Compound, Space group, System, measured, Method, Remark, Result
Ti8CN3, C222, at 4 GPa, -, r²SCAN+rVV10, -, DOS within ~0.4 eV of EF 0.449 states/eV per atom
Zr4Co2In5, "P2/m, No. 10", under biaxial strain of +3% in the (001) plane, -, PET-OMAD-S (machine-learned potential), -, ΔE vs. the undeformed cell 14.91 meV atom⁻¹; direction-averaged in-plane stress σip (positive for tension) 4.095 GPa
TaMoS3Se, "P3m1, No. 156", uniaxial strain ε = +1% along [1-100], -, rev-vdW-DF2, -, mean atomic volume 19.4 Å3/atom
PbCdI4, "R-3m, No. 166", -, -, r²SCAN+rVV10, -, mean atomic volume 38.9 Å3/atom
Fe3NiO4, Pmmm, -, -, DFT (PBEsol), -, calculated band gap 0.00 eV
3R-molybdenum(IV) selenide, -, -, "MoSe2 (2H, P63/mmc): highest zone-centre phonon 353 cm⁻¹ (few layers, film, 2 layers, 300 K, confocal Raman)", PET-MAD-S 1.6+D3(BJ) (machine-learned potential), without LO-TO splitting, highest phonon wavenumber at q = 0 (without LO–TO splitting) 355 1/cm
rocksalt rubidium bromide, "Fm-3m, No. 225", under biaxial strain of +2% in the (001) plane, "RbBr (Fm-3m): highest zone-centre phonon 88 cm⁻¹ (film, far-infrared transmission)", DFT (PBEsol), without LO-TO splitting, highest phonon wavenumber at q = 0 (without LO–TO splitting) 91 1/cm
K2TaNbO6, "Fm-3m, No. 225", -, -, DFT (PBE), -, formation energy per atom -2.59 eV/atom
CoNiSi2, "Pmn21, No. 31", -, -, r²SCAN+rVV10, doubtful: it includes the strain energy of another functional's geometry, formation energy per atom -0.48 eV/atom
NdPtSn, "P-62m, No. 189", -, -, DFT (PBE), -, largest on-site spin moment 3.032 μ_B
Sb2Ga2P3As, "Pm, No. 6", -, -, DFT (PBE), -, mean atomic volume 28.1 Å3/atom
hexagonal Sb2Te, "P-3m1, No. 164", -, -, revPBE, -, calculated band gap 0.00 eV
Zr4C3N, "R-3m, No. 166", -, -, DFT (PBE), -, mean atomic volume 12.8 Å3/atom
CuAl, "Pm-3m, No. 221", -, -, DFT (PBE), doubtful: the cell is unstable against strain in DFT, single-crystal elastic constant C11 88.08 GPa; single-crystal elastic constant C12 115.5 GPa; single-crystal elastic constant C44 41.94 GPa
TiGeO4, "F-43m, No. 216", under an applied pressure of 3 GPa, -, BLYP, -, mean atomic volume 23.1 Å3/atom
Pb2SSe, P-1, C2/m order, -, PET-OMat-S (machine-learned potential), -, mean atomic volume 28.5 Å3/atom
In2AlP2As, "P3m1, No. 156", -, -, r2SCAN meta-GGA, -, compression modulus 71 GPa
ordered ZnS0.5Se0.5, "P3m1, No. 156", -, -, rSCAN, doubtful: it includes the strain energy of another functional's geometry, formation energy per atom -0.91 eV/atom
SnGe2O6, "C222, No. 21", lattice parameters set to SnSi2O6 values, -, HSE06@PBE, -, calculated minimum direct energy gap 4.814 eV
ZrZn3, "Pm-3m, No. 221", lattice parameters set to ZrHg3 values, -, PET-MAD-S 1.6 (machine-learned potential), -, G_VRH 13.44 GPa; Hill Young's modulus EH 35.67 GPa; single-crystal elastic constant C11 43.77 GPa; single-crystal elastic constant C12 29.70 GPa; single-crystal elastic constant C44 20.69 GPa; Voigt-Reuss-Hill Poisson ratio ν_VRH 0.327
WMoO6, P4mm, -, -, r2SCAN meta-GGA, -, lattice parameter a 5.296 Å; ρ_calc 5.544 g/cm³; longest Mo–neighbour distance in the first coordination sphere 1.893 Å
LiAg3, Pm-3m, -, -, r2SCAN meta-GGA, -, ρ_calc 8.302 g/cm³; nearest-neighbor distance averaged over all atoms 2.859 Å; lattice parameter a 4.044 Å; mean distance between the silver site and the 12 closest atoms 2.859 Å
NbWV2O8, P2/m, -, -, DFT (PBE), -, formation energy per atom -2.33 eV/atom
BaPbTi2O6, "Amm2, No. 38", under an applied pressure of 6 GPa, -, DFT (PBEsol), doubtful, hole effective mass (harmonic mean over directions) 0.842 m₀
ordered Mg0.5Zn0.5, "Pm-3m, No. 221", under an applied pressure of 2.5 GPa, -, DFT-LDA, without LO-TO splitting, highest phonon wavenumber at q = 0 (without LO–TO splitting) 254 1/cm
ordered PtP1.75Sb0.25, "R3, No. 146", -, -, DFT (PBEsol), -, ρ_calc 9.518 g/cm³; nearest-neighbor distance averaged over all atoms 2.292 Å; lattice parameter a 8.286 Å; cell length c 9.850 Å; mean distance between the phosphorus site and the 4 closest atoms 2.375 Å
HfSe2, -, sheet, -, RPBE, -, E_vac − E_CBM 4.78 eV
CrFeCoCd, "F-43m, No. 216", -, -, PET-OMat-S (machine-learned potential), -, longitudinal sound velocity vl (polycrystalline) 4.288 km/s; polycrystalline transverse sound velocity 1.103 km/s; elastic Debye temperature θD 153.3 K
AgCuIn2Se2S2, P-4, -0.8% biaxial strain in the (100) plane, -, PET-MAD-S 1.6 (machine-learned potential), -, ΔE vs. the undeformed cell 0.354 meV atom⁻¹; direction-averaged in-plane stress σip (positive for tension) -0.333 GPa
Na2Hf3Cl8, R3m, +1.5% biaxial strain in the (11-20) plane, -, r2SCAN meta-GGA, -, ΔE vs. the undeformed cell 1.870 meV atom⁻¹; direction-averaged in-plane stress σip (positive for tension) 1.032 GPa
PbSi4C4Sn, "P3m1, No. 156", lattice parameters set to GeSi4C4Sn values, -, DFT (PBE), -, nearest-neighbor distance averaged over all atoms 1.951 Å; mean distance between the lead site and the 4 closest atoms 2.677 Å
Cd2ZnTe3, "Imm2, No. 44", -, -, DFT (PBEsol), -, elastic Debye temperature θD 177.7 K